Computed values

compound, symmetry, system, method, remark, result, experiment
chalcopyrite ZnGeP2, I-42d, -, r²SCAN, -, mass per unit volume 4.17 g/cc; energy relative to the most stable decomposition products -40 meV per atom; cohesive energy of the solid 3.32 eV atom⁻¹, density 4.17 g/cm³ (chalcopyrite)
Ru2B3, P63/mmc, spin-orbit: if heavy, anisotropic Eliashberg theory in r2SCAN, -, "anisotropic Eliashberg T_c (r2SCAN, with any spin-orbit correction) 0.0 K", -
orthorhombic LuWB4, No. 55, -, HSE, -, theoretical bandgap energy 0.4 eV, -
trigonal ordered W0.5Mo0.5SeS, No. 164, -, HSE06+D3, -, theoretical bandgap energy 1.2 eV, "W0.5Mo0.5SeS (alloy, P63/mmc): optical gap 1.74 eV (nanostructure, UV-Vis absorbance)"
corundum-type Mg4Ta2O9, P-3c1, -, r²SCAN, -, magnetic moment 0.0 Bohr magnetons per atom, -
rhombohedral In3Se4, No. 166, -, "r2SCAN+rVV10, for the best-conducting or the mean polarisation", above a zero of ε1 at 1.26 eV that is too damped to count, first plasmon energy E_p (best-conducting or mean polarisation) 15.49 eV, -
cubic LiPd2As, No. 225, -, GGA-PBEsol, -, magnetic moment 0.0 Bohr magnetons per atom, -
hexagonal Zr2NbC3(10-12), No. 194, -, r²SCAN, -, surface formation energy 2.5 J m⁻², -